4H-SnSe2 (P63mc) / r2SCAN+rVV10 / calculated E_gap: 0.73 eV; vs lab value: SnSe2 (1T layered hexagonal (trigonal), P-3m1): band gap = 1.0 eV (optical absorption)